2H-BaNiO3, -1% (11-20) biaxial strain
functional: DFT-PBEsol
average volume per atom: 13 Å^3/atom
measured: unstrained BaNiO3 (P63/mmc): volume 13.20 Å³/atom (diffraction)

rhombohedral CO2 (space group R-3m), P = 1.5 GPa
functional: r2SCAN+rVV10
average volume per atom: 12 Å^3/atom
measured: CO2 (Pa-3) at ambient pressure: volume 14.82 Å³/atom (150 K, diffraction)

tetragonal Pb2NbIrO6 (space group P4/mmm), P4/mmm site ordering, fraction of unlike pairs = 33%
functional: DFT-PBEsol
average volume per atom: 13 Å^3/atom

Ta2PdSb3 (space group P-4m2)
functional: DFT-PBEsol
average volume per atom: 20 Å^3/atom